Crystal & Space group & Case & Method & Remark & Atomic volume [A^3/atom] & lab value \\
\hline
Cr$_{2}$NF & R-3m & - & MACE-MPA-0 (machine-learned potential) & - & 14.7 & - \\
BiFeO$_{3}$ & R3c & - & SevenNet-0 (machine-learned potential) & not the ground state & 12.9 & volume = 12.47 Å³/atom (295 K, diffraction) \\
Zn2GaAl3O8 & Cm & +1% uniaxial strain along [010] & MACE-MPA-0 (machine-learned potential) & - & 10.4 & - \\
AuAg$_{7}$InSn & Pm & -0.8% axial strain in the [001] direction & SevenNet-0 (machine-learned potential) & - & 19.5 & - \\
K$_{6}$CSe & P-6m2 & at p = 12 GPa & PBEsol & - & 22.5 & - \\
MnFe$_{3}$ & P4/mmm & - & PBEsol & - & 10.8 & - \\
ScGaAlN$_{3}$ & I4mm & -1% (001) biaxial strain & CHGNet 0.3.0+D3(BJ) (machine-learned potential) & - & 9.7 & - \\
Cu$_{2}$MnGaSe$_{4}$ & I-4 & -1% axial strain in the [001] direction & MACE-MPA-0 (machine-learned potential) & - & 22.7 & - \\
SnBi$_{4}$Te$_{7}$ & P-3m1 & +0.75% (0001) biaxial strain & GFN1-xTB (tight binding) & - & 29.6 & - \\
Mg3Cu3Bi4 & P-43m & - & PET-OMAD-S (machine-learned potential) & - & 26.2 & - \\
LaAlO$_{3}$ & Imma & +1.2% (001) biaxial strain & MACE-MPA-0+D3(BJ) (machine-learned potential) & - & 11.1 & unstrained LaAlO3 (Pm-3m): volume = 11.08 Å³/atom (diffraction) \\
TiNi$_{15}$Al$_{4}$ & P4/mmm & +0.75% (110) biaxial strain & EAM (force field) & - & 12.2 & - \\
ZnSe & P4/nmm & -1.5% (001) biaxial strain & r2SCAN+D3(BJ) & - & 22.0 & unstrained ZnSe (F-43m): volume = 22.76 Å³/atom (diffraction) \\
NiCu & P-6m2 & - & PBEsol & - & 10.8 & - \\
Hf5CN4 & R-3m & +1% uniaxial strain along [0001] & SevenNet-l3i5 (machine-learned potential) & - & 11.9 & - \\
TiVO$_{4}$ & Cmmm & -3% axial strain in the [001] direction & SevenNet-l3i5 (machine-learned potential) & - & 10.5 & - \\
PtSSe & C2/m & - & PBE+D3(BJ) & - & 18.8 & - \\
WMoN$_{2}$ & Pmm2 & +0.75% axial strain in the [010] direction & PBEsol & - & 10.0 & - \\
Ba2TiSnO6 & Amm2 & +1.6% uniaxial strain along [100] & PBEsol & - & 13.5 & - \\
InGaN$_{2}$ & P3m1 & -1% (0001) biaxial strain & GFN1-xTB (tight binding) & - & 14.8 & - \\
ScTi3C4 & Cmmm & -1.5% biaxial strain in the (010) plane & PET-MAD-S 1.6 (machine-learned potential) & - & 10.5 & - \\
Pb$_{2}$SSe & P4/nmm & - & LDA & - & 25.8 & - \\
SbB$_{7}$N$_{8}$ & Amm2 & - & GFN1-xTB (tight binding) & - & 10.5 & - \\
SrPd2As2 & I4/mmm & at 8 GPa & LDA & - & 17.7 & - \\